Simulation summary

Formula, Space group, Case, Functional, Result, measured
Sn2GeSi, P-4m2, +1% (001) biaxial strain, GFN1-xTB (tight binding), volume 28.1 A^3/atom, -
Mg3Ag13, P4mm, -, PET-OMAD-S (machine-learned potential), volume 16.8 A^3/atom, -
Zn3S2Se, P3m1, "+2.4% biaxial strain in the (11-20) plane, other dimensions held", HSE06@PBE, theoretical band gap 2.12 eV, -
TlVCGe, R3m, -, PET-OMat-S (machine-learned potential), polycrystalline shear modulus in the Voigt-Reuss-Hill approximation 4.74 GPa; VRH-averaged elastic modulus E 13.73 GPa; c11 46.82 GPa; c12 38.40 GPa; c13 48.21 GPa; c33 75.16 GPa, -
ZnN2H4S, P2_1, -, PBEsol, lowest zone-center optical phonon frequency (negative if imaginary) 72.92 cm-1; mean clamped-ion dielectric constant 4.109; isotropically averaged refractive index n(λ → ∞) 2.027, -
Al2SeS, P-6m2, -3.6% (0001) biaxial strain, LDA, strain energy 25.49 meV atom⁻¹; average in-plane stress (σxx + σyy)/2 (tensile > 0) -5.362 GPa, -
Ge5C3, P-43m, -, MACE-MPA-0 (machine-learned potential), lowest zone-center optical phonon frequency (negative if imaginary) 118.2 cm-1, -
Al2RuFeO6, C2/m, -, SCAN, electronic density of states near the Fermi level (within about 0.2 eV) 0.351 states/eV per atom; spin polarisation in the vicinity of the Fermi level -62.67 %; largest atomic spin magnetic moment 3.773 μB, -
FePtCo6, P4/mmm, -, EAM (force field), volume 11.5 A^3/atom, -
GaAl5As6, Pmm2, "+2% strain along [010], no Poisson relaxation", PBEsol, electron band mass 0.28 m_0, -
Pb3S2Se, C2/m, "[001], [010] shear strain component = +1.5%", PBE, strain energy 0.379 meV atom⁻¹; σ_shear 0.288 GPa, -
HfVO4, Cmmm, -, BLYP, volume 11.8 A^3/atom, -
Ga5AlN6, Cm, -, r²SCAN, theoretical direct band gap 2.486 eV, -
CoAu2Ag, C2/m, "+1.6% strain along [100], no Poisson relaxation", revPBE, electronic density of states near the Fermi level (within about 0.2 eV) 0.935 states/eV per atom; Fermi velocity averaged over the Fermi surface 2.946 10⁵ m/s; spin polarisation in the vicinity of the Fermi level -69.75 %; largest atomic spin magnetic moment 1.820 μB, -
Ni4SiGe3, Pm, +3% (100) biaxial strain, PBEsol, volume 13.2 A^3/atom, -
CuAlSSe, R3m, -1.5% (11-20) biaxial strain, PBE, cell parameter a 3.847 Å; cell length c 18.98 Å; ρ_calc 4.079 g/cm^3; average distance from each atom to its closest neighbor 2.277 Å; d_min(Se–first shell) 2.476 Å; distance from Se to its farthest first-shell neighbor 2.494 Å, -
ZnO, Fm-3m, on the lattice of NiO, PBEsol, bulk modulus K 306 GPa, "ZnO (Fm-3m): bulk modulus 194 GPa (powder, 300 K, high-pressure X-ray diffraction)"
CsCuO, Cmcm, -, PBEsol, cell parameter a 5.910 Å; unit-cell parameter b 10.40 Å; cell length c 4.967 Å; ρ_calc 4.621 g/cm^3; average distance from each atom to its closest neighbor 2.219 Å, "a = 5.899, b = 10.238, c = 5.086 Å (diffraction, on the paper's own axes)"
Ge3Si5, Amm2, +1% (100) biaxial strain, Tersoff (force field), volume 21.3 A^3/atom, -
ScAlN2, P4/mmm, -, LDA, bulk modulus K 241 GPa, -
GaVCSn, P3m1, -, PBE, magnetic moment per atom 0.06 μB per atom, -
GaAlBi2, Pmc21, -, r²SCAN, heat of formation 0.00 eV/atom, -
Fe2CoNi, P2/m, -, SevenNet-l3i5 (machine-learned potential), polycrystalline shear modulus in the Voigt-Reuss-Hill approximation 74.06 GPa; VRH-averaged elastic modulus E 200.1 GPa; Poisson's ratio (Voigt–Reuss–Hill average) 0.351; polycrystalline longitudinal elastic wave velocity vl 6.184 km s⁻¹; aggregate shear-wave velocity VS 2.965 km s⁻¹; Debye temperature ΘD from the average sound velocity 442.3 K, -
Mn (manganese), Im-3m, at p = 6 GPa, PBE, volume 10.8 A^3/atom, "Mn (I-43m) at ambient pressure: volume 12.21 Å³/atom (298 K, diffraction)"